DFT results

| formula | symmetry | case | functional | remark | result | measured |
|---|---|---|---|---|---|---|
| ScPb2NbO6 | P4/mmm | - | DFT-PBEsol | doubtful | hole mass (harmonic mean over directions) 0.441 m_e | - |
| rhombohedral MgZnO2 | R3m | +2.4% isotropic strain within the (0001) plane | r2SCAN+D3(BJ)-ATM | doubtful | hole mass (harmonic mean over directions) 0.778 m_e | - |
| orthorhombic AlNbO4 | Pbcn | +2.4% isotropic strain within the (001) plane | DFT-PBEsol | - | hole mass (harmonic mean over directions) 1.449 m_e; energy relative to the unstrained cell 13.86 meV/atom; mean in-plane stress, positive in tension 8.938 GPa | - |
| ZnSn3O4 | I4mm | +2% uniaxial strain along [001], other dimensions held | PBE+U+D3(BJ)-ATM | - | hole mass (harmonic mean over directions) 1.165 m_e; energy relative to the unstrained cell 0.662 meV/atom; uniaxial stress, positive in tension 0.578 GPa | - |
| orthorhombic Hf3SnO8 | Amm2 | - | DFT-PBE | - | hole mass (harmonic mean over directions) 1.491 m_e | - |
| rhombohedral Li2NbSbO6 | R3 | with the lattice vectors of Li2NbBiO6 | PW91 | - | hole mass (harmonic mean over directions) 3.140 m_e | - |
| InGa2Al2N5 | R3m | - | DFT-PBEsol | - | hole mass (harmonic mean over directions) 0.611 m_e | - |
| antifluorite Mg2Ge | Fm-3m | P = 1.5 GPa | DFT (LDA) | doubtful: the gap is so narrow that the bands may be inverted | hole mass (harmonic mean over directions) 0.174 m_e | Mg2Ge (Fm-3m) at ambient pressure: hole mass 0.31 m_e (quoted in a review) |